{"formula": "WTa3Te8", "sg": "#187", "case": "under 8 GPa", "xc": "r2SCAN+rVV10", "volume [Å^3/atom]": 23.6}
{"formula": "Ag2HgSiSe2Te2", "sg": "#6", "xc": "DFT (PBEsol)", "E − E(Fmm2 ordering) [meV per atom]": -0.424}
{"formula": "ScRuC2", "sg": "#129", "case": "cell parameters taken from ScFeC2", "xc": "PBEsol+SOC", "density of electronic states g(E) within roughly 0.2 eV on either side of the Fermi level [states/eV per atom]": 0.464}
{"formula": "monoclinic Ba2BiTaO6", "expt.": "Ba2BiTaO6 (R-3): band gap = 3.2 eV (film, 40 nm, optical absorption)", "xc": "DFT (PBEsol)", "computed Eg (direct) [eV]": 2.420}